Computed values

- CsAuF6 (space group #166), (11-20) surface, 16.1 Å film: DFT (r2SCAN) conduction band minimum below the vacuum level 6.4 eV
- beta′-MoO3, aluminum incorporated on the molybdenum sublattice (site 2 of 2), 1 in 8: DD-RSH-CAM calculated widest gap in the density of states around EF 3.815 eV, calculated E_LUMO − E_HOMO 3.815 eV, M_tot per cell 3 μB, highest spin magnetic moment among all atomic sites 0.889 μB [experimental value: undoped MoO3 (orthorhombic alpha-MoO3, Pnma): band gap 3.2 eV]